When Ni2As (P4/nmm, #129) is calculated with r²SCAN, the magnetic moment is 0.00 μB/atom.
When Sr2CuO2I (R-3m, #166) is calculated with HSE06, the theoretical least direct gap is 4.10 eV.
When quadruple perovskite SrCu3Fe4O12 is calculated with r2SCAN+U, the formation energy is -1.44 eV/atom.
We ran r2SCAN+U on Na5Co2F12 (P1, #1) and found that its volume is 12.7 Å³/atom.
We ran r2SCAN+rVV10 on Cs2HgPdF6 (I4/mmm, #139) and found that its volume is 18.7 Å³/atom.
When imiterite Ag2HgS2 is calculated with r2SCAN+rVV10, the volume is 20.2 Å³/atom. As measured, it has a volume of 20.34 Å³/atom (diffraction).
We ran DD-RSH-CAM with spin-orbit coupling on gamma-In2Se3 and found that its theoretical band gap is 2.25 eV. As measured, it has a band gap of 1.81 eV (γ).
When beta-MnS is calculated with r2SCAN+rVV10 fit to orders, mean field, the mean-field Néel temperature by the fit to orders is 485 K.
We ran r2SCAN+rVV10 on Cs3Mo2Br9 (R3m) and found that its volume is 32.6 Å³/atom. Measurements on Cs3Mo2Br9 (P63/mmc) find a volume of 33.18 Å³/atom (diffraction).
We ran r²SCAN on Ra2SrMoO6 (C2/m, #12) and found that its magnetic moment is 0.00 μB/atom.
We ran r²SCAN on Li2FeN (P6/mmm, #191) and found that its formation energy is -0.37 eV/atom.
When K2AgCrF6 (Fm-3m, #225) is calculated with r2SCAN+U, the formation energy is -2.73 eV/atom.
When Mg2Co12P7 (P-6) is calculated with r²SCAN, the formation energy is -0.53 eV/atom.
When KBiTe2 (R-3m, #166) is calculated with HSE06, the theoretical least direct gap is 1.86 eV, the density is 5.64 g/cm³ and the energy above competing phases is -48 meV/atom.
When Rb2MoBr6 (I4/mmm, #139) is calculated with r²SCAN, the magnetic moment is 0.00 μB/atom.
We ran r2SCAN+rVV10 on La4Th2Sn2C (I4/mmm, #139) and found that its density is 8.25 g/cm³ and its cohesive energy is 5.39 eV/atom.
When K3V3O8 (P-3m1, #164) is calculated with r2SCAN+U, the largest atomic moment is 1.48 μB, the magnetisation is 0.00 T and the lead of parallel spins over the best other order is -4 meV per magnetic atom.
When RbCo2F6 (P21/m) is calculated with r2SCAN+U, the volume is 14.2 Å³/atom.
We ran vdW-DF3-opt2 on CdCl2 (R-3m) and found that its density is 4.12 g/cm³. In experiments on it, the density is 4.05 g/cm³ (hexagonal).
When LuPaO4 (R-3m) is calculated with r²SCAN, the magnetic moment is 0.00 μB/atom.
We ran r2SCAN+rVV10 on NaYCr2N4 (I-4, #82) and found that its volume is 12.6 Å³/atom.
We ran r2SCAN+rVV10 on Cd3AsCl3 (Pnma, #62) and found that its volume is 26.7 Å³/atom. Experimentally, it has a volume of 26.93 Å³/atom (diffraction).
We ran r2SCAN+rVV10 on Ba3P14 (R32, #155) and found that its magnetic moment is 0.00 μB/atom.
When MnVO4 (C2/m, #12) (species: O2) is calculated with r2SCAN+U+rVV10, the energy to give off O2 is 2.10 eV per molecule and the mass that the first step gives off as O2 is 2.8 %.